Calculated properties

Crystal  Space group  System  Functional  Remark  Result  experimental value
InAlP2  P-4m2, no. 115  -1.5% (100) biaxial strain  r2SCAN meta-GGA  -  lattice constant c 11.23 Å; density 3.751 g/cm³; mean distance to the nearest neighbour 2.425 Å; shortest distance from In to its first shell of neighbours 2.507 Å; longest distance from In to its first shell of neighbours 2.527 Å; strain normal to the (100) plane 1.040 %  -
CsRbPb2STe2  Cm, no. 8  +1.8% shear, axes [001] and [010]  DFT (PBEsol)  without LO-TO splitting  highest zone-center phonon 235 cm⁻¹  -
Rb3ClBr2  P-3m1, no. 164  -  MACE-MPA-0 (machine-learned potential)  -  formation energy -1.94 eV per atom  -
indium gallium zinc oxide  R3m, no. 160  -  HSE06 hybrid DFT  -  theoretical band gap 2.96 eV  InGaZnO4 (R-3m): band gap 3.27 eV (powder, optical gap)
Mn2CSb  P63/mmc  on the lattice of Nb2CSb  HSE06 hybrid DFT  -  density of states within about 0.2 eV of the Fermi level 0.373 states/eV per atom; spin polarisation near the Fermi level 39.12 %; largest spin moment on one atom 4.017 μB  -
carborundum  P3m1, no. 156  ε_[11-20] = -3%, uniaxial  non-SCC DFTB (tight binding)  -  volume 10.3 Å³ per atom  unstrained SiC (R3m): volume 10.33 Å³/atom (diffraction)
TiTa2W  P4/mmm, no. 123  -  DFT (PBEsol)  -  bulk modulus 194 GPa  -
Ba3SrO8  Imm2, no. 44  -  DFT (PBEsol)  -  mean electronic relative permittivity 3.068; long-wavelength refractive index (mean over directions) 1.752  -
IrPt2  P-3m1, no. 164  -  DFT (PBEsol)  -  bulk modulus 320 GPa  -
rhombohedral potassium metaniobate  -  -  r²SCAN+D3(BJ)-ATM  -  volume 12.9 Å³ per atom  KNbO3 (P4mm): volume 12.98 Å³/atom (diffraction)
Sr3CaCl8  I4/mmm, no. 139  -  DFT (PBEsol)  doubtful  electron effective mass 0.68 electron masses  -
orthorhombic gadolinium scandium oxide  -  ε_[001] = -1%, uniaxial  MACE-MPA-0 (machine-learned potential)  -  energy relative to the unstrained cell 0.825 meV/atom; uniaxial stress, positive in tension -2.060 GPa  -